First-principles data

At the MS0 level, Cu2HgZrSe2Te2 in Fmm2 (+2% biaxial strain in the (100) plane, other dimensions held) shows a calculated direct band gap of 0.481 eV.
According to hybrid DFT (HSE06), antifluorite potassium telluride (under uniaxial strain of +3% in the [001] direction) has a calculated direct band gap of 2.900 eV, a strain energy of 2.399 meV/atom and a uniaxial stress (+ tensile, − compressive) of 0.584 GPa.
At the optB88-vdW level, Ca₂SrS₃ in P3̄m1, no. 164 shows a calculated direct band gap of 3.085 eV.
At the DD-r2SCANH+SOC level, strontium hexafluorogermanate in Fm3̄m, no. 225 ((111) plane strained biaxially by +2.4%) shows a calculated direct band gap of 13.38 eV.
According to MN12-SX, Sr₄Sb₂O in I4mm, no. 107 has a calculated direct band gap of 1.746 eV.
At the vdW-DF3-opt2 level, wurtzite BP in P63mc (-0.8% uniaxial strain along [11-20]) shows a calculated direct band gap of 2.694 eV. Measurements on BP (F-43m) find a smallest direct gap of 4.25 eV (film, photo- and electroreflectance).
According to hybrid DFT (HSE06), Mg3BN3 in P4/mmm (-1% biaxial strain in the (001) plane) has a calculated direct band gap of 1.599 eV.
At the hybrid DFT (HSE06) level, SrBa₂O₃ in Immm, no. 71 shows a calculated direct band gap of 3.541 eV.
At the DFT (LDA) level, ordered LiMg₀.₅Zn₀.₅Sb in P4̄m2, no. 115 shows a calculated direct band gap of 0.917 eV.
At the DD-RSH-CAM level, Mg2ZnCdPt2O8 in Imm2 (+0.5% uniaxial strain along [010]) shows a calculated direct band gap of 3.997 eV.
At the AM05 level, Cd₂BeSe₃ in P3m1, no. 156 shows a calculated direct band gap of 0.896 eV.
At the DD-r2SCANH level, YKS₂ in R3̄m, no. 166 ((112̄0) plane strained biaxially by -1%) shows a calculated direct band gap of 4.866 eV.
According to revM06, GaAl3N2P2 in Pm (+4.5% uniaxial strain along [001]) has a calculated direct band gap of 2.904 eV.
At the vdW-DF2 level, NbGaSr₂O₆ in Fm3̄m, no. 225 shows a calculated direct band gap of 3.240 eV. Experiment gives NbGaSr2O6 (I4/m) a band gap of 3.8 eV (powder, diffuse reflectance).
At the DFT (r2SCAN) level, ZrCaN₂ in R3̄m, no. 166 ((0001) plane strained biaxially by +1%, remaining dimensions unchanged) shows a calculated direct band gap of 1.518 eV.
At the hybrid DFT (HSE06) level, SrSiN₂ in I4̄2d, no. 122 shows a calculated direct band gap of 4.818 eV and a directional harmonic mean hole mass ⟨1/m_h*⟩⁻¹ of 1.224 m_e. In the lab, SrSiN2 (P21/c) shows a band gap of 4.2 eV (powder, diffuse reflectance).
At the DFT-PBEsol level, Be₂FrBO₃F₂ in R32, no. 155 ((0001) plane strained biaxially by +2%, remaining dimensions unchanged) shows a calculated direct band gap of 5.504 eV.
At the HSE03 level, thallium arsenic selenide in R3m, no. 160 (at p = 1 GPa) shows a calculated direct band gap of 0.973 eV. As measured, Tl3AsSe3 (R3m) at ambient pressure has a band gap of 1.3 eV.
According to optPBE-vdW, hexagonal beta-CuCNS ((101̄0) plane strained biaxially by +1%, remaining dimensions unchanged) has a calculated direct band gap of 2.242 eV. In experiments on CuCNS (rhombohedral beta-CuCNS, R3m), the smallest direct gap is 3.84 eV (film, UV-vis absorption).
At the TASK level, Fe₂RuOsP₈ in C2/m, no. 12 (under uniaxial strain of +1% in the [001] direction) shows a calculated direct band gap of 0.681 eV.
At the DD-PBE0 level, SnCaO₂S in P4mm, no. 99 shows a calculated direct band gap of 2.046 eV.
At the hybrid DFT (HSE06) level, ordered Mg₀.₅Zn₀.₂₅Cd₀.₂₅Te in Pm, no. 6 ((001) plane strained biaxially by +2.4%, remaining dimensions unchanged) shows a calculated direct band gap of 2.147 eV.
At the hybrid DFT (HSE06) level, CsIBr6 in R-3m (on the lattice of CsICl6) shows a calculated direct band gap of 1.619 eV.
At the hybrid DFT (HSE06) level, ordered CdGeAs₀.₅P₁.₅ in C2, no. 5 (under uniaxial strain of +1% in the [100] direction) shows a calculated direct band gap of 1.335 eV, a strain energy of 0.590 meV/atom and a uniaxial stress (+ tensile, − compressive) of 0.821 GPa.
According to hybrid DFT (HSE06), Al₂GaN₃ in I4/mmm, no. 139 (at p = 10 GPa) has a calculated direct band gap of 5.387 eV. In the lab, Al2GaN3 (alloy, P63mc) shows a band gap of 4.87 eV (film, optical transmittance and reflectance).
At the HSE06+D3(BJ) level, silicon disulfide in Pna2₁, no. 33 shows a calculated direct band gap of 4.313 eV.
At the evGW@r2SCAN level, MgLiCsS₂ in C2/m, no. 12 shows a calculated direct band gap of 5.624 eV.
According to WC, chalcopyrite silver aluminum selenide (under uniaxial strain of -1% in the [001] direction) has a calculated direct band gap of 1.071 eV. In the lab, unstrained AgAlSe2 (I-42d) shows a band gap of 2.7 eV (powder, diffuse reflectance).
According to hybrid DFT (HSE06), γ-silicon nitride (under uniaxial strain of +0.8% in the [001] direction) has a calculated direct band gap of 4.713 eV. When unstrained Si3N4 (cubic spinel, Fd-3m) is measured, the band gap is 4.8 eV (powder, soft X-ray absorption and emission spectroscopy).
According to DFT (r2SCAN), Li2InBiTe4 in P2/m (remark: doubtful: the gap is so narrow that the bands may be crossed or inverted) has a calculated direct band gap of 0.444 eV.
According to B3LYP, MgNaRbO₂ in C2/c, no. 15 ((001) plane strained biaxially by +3%, remaining dimensions unchanged) has a calculated direct band gap of 4.193 eV, a strain energy of 9.335 meV/atom and an average of the two in-plane principal stresses (tension taken as positive) of 3.004 GPa.
According to DD-PBE0+SOC, ordered CdS₀.₄Se₀.₄Te₀.₂ in I4̄m2, no. 119 has a calculated direct band gap of 1.157 eV.